First-principles data

aluminum niobate [Cmmm], uniaxial strain ε = -1.5% along [100] by PBEsol -> volume 10.2 Å³ per atom
gold(I) iodide [F-43m] by N12 -> volume 33.4 Å³ per atom [experiment: AuI (P42/ncm): volume = 32.48 Å³/atom (diffraction)]
SnGe2SiO8 [Cmmm] by r2SCAN -> volume 9.6 Å³ per atom
MgZn2O3 [I4/mmm], pressurized to 3 GPa by r2SCAN -> volume 9.5 Å³ per atom
HgPbF6 [R-3] by PBEsol+D3 -> volume 15.1 Å³ per atom
Ag3SnF7 [Cm] by PET-MAD-S 1.6 (machine-learned potential) -> volume 14.2 Å³ per atom
Hf2SnS2Se4 [P3m1], +3% (0001) biaxial strain by optB86b-vdW -> volume 25.4 Å³ per atom
Ti2PtPdGa2 [P-6m2], pressurized to 16 GPa by r²SCAN-L -> volume 14.0 Å³ per atom
Ca4AuCu [I422] by PBEsol -> volume 27.9 Å³ per atom
GaAlB2P4 [Pm], -2.4% (100) biaxial strain by PBEsol -> volume 15.2 Å³ per atom
SnSi3 [R-3m] by r2SCAN -> volume 23.5 Å³ per atom
CH2N4 [P1], pressurized to 6 GPa by HSE06+D3(BJ) -> volume 8.3 Å³ per atom